Ti3Cu (P4/mmm): calculated and measured properties

Lattice constant c. Calculations give 7.53 Å with r2SCAN. Measurements give 3.588 Å (tetragonal), 3.59 Å (CuTi3 type) and 3.594 Å (diffraction).

Volume. Calculations give 15.69 Å³/atom with r2SCAN, 15.89 Å³/atom with PBE, 15.81 Å³/atom with PET-OMat-S (machine-learned potential), 15.88 Å³/atom with MACE-MPA-0 (machine-learned potential), 15.8 Å³/atom with HSE06, 15.89 Å³/atom with rMS-RPBEl, 15.22 Å³/atom with PBEsol, 15.19 Å³/atom with PET-OMAD-S (machine-learned potential) and 15.55 Å³/atom with r2SCAN+rVV10. In the lab it is 15.53 Å³/atom (diffraction).

Lattice constant a. Calculations give 2.887 Å with r2SCAN. In the lab it is 4.16 Å (CuTi3 type), 4.158 Å (diffraction) and 4.127 Å (tetragonal).